Calculated properties

## orthorhombic rubidium ferrite
r2SCAN+U results
theoretical density: 4.27 g/cm3
E_compound − E_competing phases: -86 meV atom⁻¹

## LaNO2Tc (P2_12_12_1)
r²SCAN results
ΔH_f: -2.10 eV atom⁻¹

## Co16C (Im-3m)
r²SCAN results
cell volume per atom: 10.5 Å³ per atom

## indium dibromide (I-4)
r²SCAN results
cell volume per atom: 37.5 Å³ per atom

## BaNd2S5Zn (I4/mcm)
PBE results
cell volume per atom: 23.8 Å³ per atom
observed: volume = 23.24 Å³/atom (diffraction)

## CMn3Sn (Pm-3m)
r²SCAN results
cell volume per atom: 13.7 Å³ per atom

## Ni3Si3Ta4V2 (Amm2)
r²SCAN results
computed band gap: 0.00 eV

## CuLaP (P6_3/mmc)
r²SCAN results
G: 68 GPa
Young's modulus E: 166 GPa